Simulation summary

In experiments on Ga2O3 (β, C2/m) at ambient pressure, the smallest direct gap is 4.9 eV (ARPES). r2SCAN predicts that Ga2O3 [Ia-3, cubic] (P = 4.5 GPa) has a calculated minimum vertical band gap of 3.539 eV.

OFR2 predicts that IrRhZnAl [F-43m, cubic] has a near-Fermi-level density of states (DOS, window half-width ≈ 0.2 eV) of 0.251 states/eV per atom and an average Fermi velocity of 9.107 10⁵ m/s.

MACE-MPA-0 (machine-learned potential) gives MgCu4Zn2Ga [P4/mmm, tetragonal] a bulk modulus of 95 GPa.

PBEsol predicts that Li2MgZnSb2 [P-4m2, tetragonal] has a C13 of 27.87 GPa, a C33 of 72.74 GPa, a C44 of 30.67 GPa, a ν_VRH of 0.238, a polycrystalline longitudinal sound velocity of 4.291 km s⁻¹ and a shear sound speed (polycrystalline) of 2.517 km s⁻¹.

PBEsol predicts that HgZn4S3Se2 [R3m, rhombohedral] has a bulk modulus of 67 GPa.

PET-OMat-S (machine-learned potential) gives BaAg2Ga3 [P6/mmm, hexagonal] a V/N of 22.2 Å³ per atom.

Experiment gives Cd0.5Zn0.5S0.5Se0.5 (wurtzite, P63mc) a band gap of 2.45 eV (film, 300 K, optical transmission). TASK gives ZnCdSSe [Cm, monoclinic] ((001) plane strained biaxially by +1%) a calculated minimum vertical band gap of 2.626 eV.

PBEsol predicts that Zr2TiNb6 [Fmmm] (at 6 GPa) has a near-Fermi-level density of states (DOS, window half-width ≈ 0.2 eV) of 1.564 states/eV per atom.

r2SCAN+D3(BJ) predicts that VS2 [R-3m, rhombohedral] has a magnetization M of 0.31 μ_B/atom.

rVV10 predicts that CuAgS4O10 [P-1, triclinic] has a ρ of 3.158 g/cm³, an average nearest-neighbor distance of 1.606 Å, a lattice parameter along the a axis of 4.920 Å, a length of lattice vector b of 6.591 Å, a cell length c of 8.381 Å and a mean S-site bond distance (CN = 3) of 1.596 Å.

PET-MAD-S 1.6 (machine-learned potential) predicts that CdInAlO4 [Imma, orthorhombic] has a bulk modulus of 161 GPa.

LDA gives SrCaSn [F-43m] a lowest zone-center optical phonon frequency (negative if imaginary) of 124.7 cm⁻¹.